Simulation summary

PbGeCSi [P3m1]; PW91; theoretical electronic band gap 0.0 eV
BaSrTiSnO6 [F-43m], -4.5% biaxial strain in the (001) plane; PET-MAD-S 1.6 (machine-learned potential); E(ε) − E(0) 66.51 meV/atom; average in-plane normal stress (+ tensile, − compressive) -19.91 GPa
MoWS<sub>3</sub>Se [Cm]; MACE-MPA-0+D3(BJ) (machine-learned potential); cell volume per atom 18 Å3/atom
anatase TiO<sub>2</sub>, +1.5% (001) biaxial strain; GFN1-xTB (tight binding); cell volume per atom 10 Å3/atom; vs measured: unstrained TiO2 (I41/amd): volume 12.01 Å³/atom (diffraction)
B2 LuMg; GGA-PBEsol; crystal density 6.649 g/cm3; average distance from each atom to its closest neighbor 3.186 Å; unit-cell parameter a 3.678 Å; average nearest-neighbor distance at the 8-coordinate Lu site 3.186 Å; vs measured: a = 3.727 Å (CsCl type, 298 K)
ZnMg<sub>3</sub>S<sub>4</sub> [C2/m], +2.4% (010) biaxial strain; r²SCAN; distance from Zn to its farthest first-shell neighbor 2.650 Å; perpendicular strain ε<sub>⊥</sub> along the (010) normal -1.247 %
Ta<sub>2</sub>InLuO<sub>8</sub> [P2]; r²SCAN; minimum distance from O to its nearest neighbors 1.885 Å; distance from O to its farthest first-shell neighbor 2.162 Å
MoW<sub>3</sub>S<sub>8</sub> [Imm2], sheared by +1.5% between the [001] and [010] axes; PBE+D3(BJ); theoretical minimum vertical band gap 1.516 eV; vs measured: Mo0.25W0.75S2 (alloy, P63/mmc): optical gap 1.9 eV (1 layer, reflectance contrast at room temperature)
GeSiO<sub>4</sub> [C2], external pressure of 6 GPa; PBE+D3(BJ); theoretical electronic band gap 4.3 eV
AlWMoNi [F-43m]; MACE-MPA-0 (machine-learned potential); cell volume per atom 14 Å3/atom
Cr<sub>2</sub>CuO<sub>3</sub> [C2/m]; r²SCAN (remark: doubtful: it includes the strain energy of another functional's geometry); formation enthalpy -1.6 eV per atom
Cd<sub>2</sub>PbTe<sub>3</sub> [Imm2]; GGA-PBE; conduction-band effective mass 0.27 m_0
Pt6PbSi2 [P-62m]; optB88-vdW (remark: doubtful: it includes the strain energy of another functional's geometry); formation enthalpy -0.2 eV per atom
PtCrS<sub>4</sub> [P2/m], +3% (100) biaxial strain; r²SCAN; net magnetic moment μ 0.4 μ_B/atom
Pt<sub>3</sub>Se<sub>4</sub>Te<sub>2</sub> [P-3m1], +0.75% (0001) biaxial strain; PBE+D3(BJ); perpendicular strain ε<sub>⊥</sub> along the (0001) normal -0.978 %
Ti<sub>2</sub>SnSrO<sub>6</sub> [P4/mmm]; GGA-PBE (remark: doubtful); conduction-band effective mass 0.64 m_0
Co4NiSi10 [I4/mmm]; GGA-PBEsol; formation enthalpy -0.6 eV per atom
Ge<sub>2</sub>Si [Pmn2<sub>1</sub>], -3% [001] uniaxial strain; GFN1-xTB (tight binding); cell volume per atom 23 Å3/atom
Ru<sub>3</sub>ThSi<sub>2</sub> [P6/mmm]; GGA-PBEsol; B<sub>0</sub> 211 GPa
AlGa<sub>7</sub>P<sub>8</sub> [P-4m2], -2.4% (001) biaxial strain; HSE06@PBE; theoretical electronic band gap 2.0 eV
Al<sub>2</sub>GaIn<sub>2</sub>Sb<sub>5</sub> [R3m]; TPSS (remark: doubtful: the gap is so narrow that the bands may be crossed or inverted); theoretical minimum vertical band gap 0.057 eV
CdTe; PBE+D3(BJ); Poisson's ratio (Voigt–Reuss–Hill average) 0.359; polycrystalline P-wave velocity 3.143 km/s; polycrystalline transverse sound velocity 1.472 km/s; θ<sub>D</sub> from elastic constants 151.4 K; vs measured: Poisson's ratio 0.4, longitudinal speed of sound 3.08 km/s, transverse speed of sound 1.7 km/s (zincblende, 300 K), Debye temperature 160 K (calorimetric, limit T to 0 K)
NiCoGe<sub>2</sub> [Pmc2<sub>1</sub>]; GGA-PBE; cell volume per atom 13 Å3/atom
Zr<sub>3</sub>HfO<sub>8</sub> [P-4m2], +1.5% (100) biaxial strain; GW (G0W0 from PBEsol); theoretical electronic band gap 5.8 eV